formula, symmetry, case, experiment, functional, remark, result
ThMoTcGe2, "I-4m2, no. 119", -, -, PBEsol, -, density 10.24 g/cm³; energy above competing phases 135 meV/atom; states at Fermi level 1.22 per eV per atom
Mg2Mn(CN2)3, "C2/m, no. 12", -, -, r2SCAN, -, free path beyond which half of the heat is carried at 300 K by the Boltzmann equation in r2SCAN 31.4 nm; share of the heat-carrying phonons' scattering that is by four-phonon collisions at 300 K by the Boltzmann equation in r2SCAN 16.0 %
(100) CuBe2AlTe4 surface, "I-4, no. 82", -, -, r²SCAN+rVV10, -, surface energy 1.05 J/m2
WSi2O7, Pa-3, -, -, r2SCAN, -, "highest vibration at Γ, without the longitudinal shift 1199 cm⁻¹; share of the strongest infrared line between 770 and 1250 cm⁻¹ in the strength of all 36 %; strength of the strongest infrared line between 770 and 1250 cm⁻¹ 5981 km/mol per formula unit; strength per volume of all the infrared lines between 770 and 1250 cm⁻¹ 88.30 km/mol per Å³; strongest infrared line between 770 and 1250 cm⁻¹ 905 cm⁻¹"
LiLuPt3Be13, "P3m1, no. 156", -, -, r2SCAN, -, shear modulus 125 GPa; Young's modulus 292 GPa
Ba2Ag3InSn4, "P-4m2, no. 115", -, -, r2SCAN, -, shear modulus 17 GPa; Young's modulus 47 GPa
Pb4SnSe5, I4/m, -, -, HSE06, without spin-orbit coupling, calculated band gap 0.41 eV
(221) FeCo2Ni surface, "P4/mmm, no. 123", -, -, r2SCAN, -, work function 4.60 eV
(001) Pd2P2O7 surface, "C2/c, no. 15", -, -, r2SCAN, -, ionization energy 6.97 eV
Al2CS, R-3m, temperature: 300, -, HSE06+D3, -, lattice thermal conductivity along c at 300 K by the Boltzmann equation in HSE06 5.70 W/(m K)
HoRuB2, "Pnma, no. 62", -, -, anisotropic Eliashberg theory in PBEsol, -, superconducting temperature by anisotropic Eliashberg theory 16.4 K
BaBe2As2, I4/mmm, -, -, HSE06, -, calculated least direct gap 0.77 eV
NiCu2ZnGa, "I4mm, no. 107", -, -, r2SCAN, -, energy of formation -0.17 eV/atom
TlAuS, "Pmma, no. 51", -, -, r2SCAN, -, density 8.89 g/cm³; energy above competing phases 13 meV/atom; cohesive energy 3.15 eV/atom
ZnAlON, "R3m, no. 160", -, -, r2SCAN, -, net moment 0.00 μB/atom
ScAl2C2, "P-3m1, no. 164", -, -, "a learned potential, on a structure that the potential relaxed and DFT didn't", -, "volume by a learned potential, on a structure that it relaxed and DFT didn't 11.47 Å³ per atom; formation energy by a learned potential, on a structure that it relaxed and DFT didn't -0.460 eV per atom; energy above rivals by a learned potential, on a structure that it relaxed and DFT didn't 97 meV per atom"
Sn2Se3, "Pnma, no. 62", -, -, r²SCAN+rVV10, -, volume 27.0 Å³/atom
Zn5BeSe4Br4, Cmm2, -, -, HSE06, -, volume 27.2 Å³/atom
(121) perovskite NaSbO3 surface, -, -, -, r2SCAN, -, surface energy 1.41 J/m2
RbAu3SnSi2Te6, "P3, no. 143", -, -, r²SCAN+rVV10, -, energy of formation -0.24 eV/atom
KGeTaO5, C2/c, -, KGeTaO5 (Pna21): volume = 15.31 Å³/atom (diffraction), r2SCAN, -, volume 13.7 Å³/atom
Ta5Mo4B2, Cmmm, -, -, r2SCAN, -, volume 14.6 Å³/atom
(11-1) Fr2SiO3 surface, "C2/m, no. 12", -, -, PBEsol, -, ionization energy 3.76 eV
ScPt2Zn, "Fm-3m, no. 225", -, -, r2SCAN, -, volume 15.8 Å³/atom